When a neutral sodium monovacancy (11-fold site) in Na6PBi (space group P-6m2, No. 187) (24-atom cell, from the pure elements) is calculated with PBEsol, the E_f is 1.00 eV. We ran LDA on a Ru2Pt(001) slab (space group Immm, No. 71) (4.1 Å film) and found that its vacuum work function is 4.24 eV. When Lu substituting for Y in M'-YTaO4 (space group P2/c) (1 in 4) is calculated with PBE, the substitution energy is -0.09 eV. When a nitrogen-for-arsenic substitution (site 1 of 5) in ordered In0.8Ga0.2As (space group Cm, No. 8) (1 in 15) is calculated with PBEsol, the substitution energy is 1.01 eV. When the (100) surface of GeSiN2O (space group P21) (9.6 Å film) is calculated with HSEsol, the calculated band-gap energy is 4.35 eV. We ran PBEsol on C substituting for N (next to 2 Hf and 4 Ti) in HfTi3N2 (space group Pmn21) (25% C) and found that its density of states within about 0.4 eV of the Fermi energy is 0.544 states/eV per atom. When the (010) surface of HfTaNbC3 (space group Imm2) (9.0 Å film) is calculated with PBEsol, the vacuum work function is 3.53 eV. We ran PBE on a niobium-for-tungsten substitution in a sheet of Cu2WP2Cl2 (1 in 4) (remark: doubtful: it includes the strain energy of another functional's geometry) and found that its substitution energy is -1.06 eV. We ran PET-OMat-S (machine-learned potential) on CaCo2P2 (space group I4/mmm) and found that its volume per atom is 14.2 Å³/atom. When the (10-10) surface of wurtzite AlN (space group P63mc) (13.5 Å film) is calculated with PBE (remark: doubtful: it includes the strain energy of another functional's geometry), the γ_surf is 2.21 J m-2. When a WMo2(010) slab (space group C2/m, No. 12) (4.4 Å film) is calculated with vdW-DF2, the vacuum work function is 4.22 eV. We ran PW91 on the (10-11) surface of SrAl2Si2 (space group P-3m1) (9.7 Å film) and found that its vacuum work function is 3.26 eV. We ran PBEsol on a neutral cadmium-on-zinc antisite defect in ordered Cd0.6Zn0.4O (space group R-3m, No. 166) (30-atom cell) and found that its density of states within about 0.4 eV of the Fermi energy is 0.030 states/eV per atom. When a Re2N(10-10) slab (space group P63/mmc, No. 194) (7.4 Å film) is calculated with revPBE, the density of states within about 0.2 eV of the Fermi energy is 0.625 states/eV per atom. When an arsenic-for-sulfur substitution in Sr3Sc2Cu2O5S2 (space group I4/mmm, No. 139) (1 in 4) is calculated with PBEsol, the unit-cell edge length a is 4.045 Å, the c-axis length is 25.93 Å, the doped-site bond distance d_avg, averaged over the 4 nearest neighbours is 2.426 Å and the relative change in volume per atom is 1.663 %. We ran PBE on a bromine-for-oxygen substitution in hexagonal GeO2 (1 in 18) (remark: doubtful) and found that its substitution energy is 3.85 eV. We ran PBEsol on a Sr3CrN3(0001) slab (space group P63/m, No. 176) (10.5 Å film) (remark: doubtful) and found that its IP is 2.42 eV. We ran LDA on a neutral tungsten monovacancy in Tl2WCl6 (space group Fm-3m, No. 225) (36-atom cell, from the pure elements) and found that its E_f is 1.64 eV. When ordered SnS0.5Se1.5 (space group Pc, No. 7) is calculated with PET-OMat-S+D3(BJ) (machine-learned potential), the enthalpy of formation is -0.42 eV atom⁻¹. We ran PBE+D3(BJ) on a CuInSe2(11-20) slab (space group P3m1, No. 156) (6.1 Å film) and found that its IP is 5.02 eV. Measurements on CuInSe2 (I-42d) find an ionisation energy of 5.65 eV (single crystal, (011) face, photoelectron spectroscopy). We ran PBE on Al2GaP3 (space group Cmc21) and found that its highest Γ-point phonon frequency of the simulation cell is 428.4 cm^-1 and its GaP–AlP mixing energy (P63mc endmembers as reference) is 2.618 meV atom⁻¹. When W3Mo5 (space group C2/m) is calculated with PBE, the density of states within about 0.4 eV of the Fermi energy is 0.573 states/eV per atom. We ran LDA on Ge9Si (space group R3m) and found that its calculated energy gap between occupied and unoccupied states is 0.150 eV. When an InGaAsSb(11-20) slab (space group R3m, No. 160) (6.6 Å film) is calculated with PBE, the average nearest-neighbour interatomic distance is 2.610 Å, the slab thickness between the outermost nuclei is 5.248 Å and the minimum interatomic distance is 2.509 Å. When Cd3ZnSe4 (space group Pmm2) is calculated with PET-OMat-S+D3(BJ) (machine-learned potential), the volume per atom is 27.1 Å³/atom. When Ga substituting for C in Ge5C (space group I-4m2) (1 in 5) is calculated with GFN1-xTB (tight binding), the density of states within about 0.4 eV of the Fermi energy is 0.155 states/eV per atom. When AuAg2 (space group P-3m1, No. 164) is calculated with PBE (remark: doubtful), the density of states within about 0.4 eV of the Fermi energy is 0.274 states/eV per atom. When a ScAlO3(001) slab (space group C2/m, No. 12) (19.2 Å film) is calculated with RPBE, the conduction band minimum below the vacuum level is 1.95 eV. We ran PET-OMat-S (machine-learned potential) on a neutral indium monovacancy in Ag2InSn (space group P4/mmm, No. 123) (32-atom cell, from the pure elements) and found that its E_f is 0.25 eV. When a neutral platinum-on-selenium antisite defect (site 2 of 2) in Pt4TeS3Se4 (space group P3, No. 143) (36-atom cell, from the pure elements) is calculated with PBEsol (remark: doubtful), the E_f is 1.00 eV. We ran PBEsol on a PtSn4(001) slab (space group Ccce, No. 68) (6.4 Å film) and found that its average nearest-neighbour interatomic distance is 2.644 Å, its slab thickness between the outermost nuclei is 5.055 Å and its minimum interatomic distance is 2.618 Å. We ran r2SCAN on Cu6AlBi (space group P-6m2, No. 187) and found that its volume per atom is 13.9 Å³/atom.